First-principles data

optB88-vdW run on (100) Zr5Ru surface (C2/m, No. 12), 15.4 Å thin film finished: electron work function = 2.97 eV
HSE06 run on tetragonal BaMoO4 finished: E_form = -2.62 eV/atom; vs experiment: formation enthalpy -1547 kJ/mol (powder, 298.15 K, solution calorimetry)
r²SCAN+SOC run on LaCoAl6 (P4/mmm, No. 123), Zn_Al defect (5-fold site), substituted fraction x = 1/24 finished: ΔE_sub = -0.21 eV
optPBE-vdW run on (100) ThZn4 surface (I4/mmm, No. 139), 4.2 Å thin film finished: theoretical E_g = 0.00 eV
r²SCAN+D4 run on BeZn3O4 (Pmn2_1, No. 31), Cd_Zn defect (site 2 of 2), substituted fraction x = 1/12 finished: ΔE_sub = 1.27 eV
r²SCAN run on Co6Ga5Ge (Cmmm, No. 65), V_Co (q = 0) defect (next to 6 Co, 7 Ga and 1 Ge), 36-atom host supercell, chemical potentials taken from the elemental phases finished: formation energy E_f = 0.10 eV
HSE06 run on Co2Ga2Ge (P-3m1, No. 164), Sn_Ga defect, substituted fraction x = 1/12 finished: electronic density of states near the Fermi level (within about 0.4 eV) = 0.414 states/eV per atom
PET-OMat-S (machine-learned potential) run on IrNi6Ag5 (Immm, No. 71) finished: average volume per atom = 13.9 Å³/atom
HSE06 run on (110) Sr2MgAg surface (P4/mmm, No. 123), 8.3 Å thin film (remark: doubtful: it includes the strain energy of another functional's geometry) finished: specific surface energy = 0.45 J/m2
B1WC run on CsRbK2Na4Se4 (I4mm, No. 107) (remark: doubtful: it includes the strain energy of another functional's geometry) finished: energy relative to the composition-weighted average of RbKNa2Se2 and CsKNa2Se2 in their P4mm forms = 0.678 meV/atom
r²SCAN+D3(BJ) run on (101) Y2Sc4Sn3O2 surface (I4/mmm, No. 139), 12.8 Å thin film finished: electronic density of states near the Fermi level (within about 0.2 eV) = 0.560 states/eV per atom
HSE06 run on Ga8P5Sb3 (R3), neutral Sb-on-Ga antisite (next to 4 P), 32-atom cell, from the pure elements (remark: doubtful: it includes the strain energy of another functional's geometry) finished: formation energy E_f = 0.99 eV
r²SCAN run on Cd3Hg2ZnSe6 (Pm), As substituting for Se (site 5 of 6), 1 in 12 finished: unit cell dimension a = 7.402 angstrom, unit-cell parameter b = 4.256 angstrom, c = 10.60 angstrom, ⟨d⟩ from the doped site to its 4 NNs = 2.577 angstrom, volume change per atom = -0.481 %
EV93 run on HfGe2Si3N8 (R-3m, No. 166), N_i (q = 0) defect, calculated in a cell of 28 atoms finished: theoretical gap between the highest occupied and lowest unoccupied levels = 0.152 eV
HISS run on RbRuF6, (11-20) surface slab, thickness of about 8 Å, with substitution of the outermost F by Cl finished: electron affinity (EA) = 6.13 eV
MACE-MPA-0 (machine-learned potential) run on Cs2Rb2Cd4SbAs3 (I4mm) finished: average volume per atom = 34.1 Å³/atom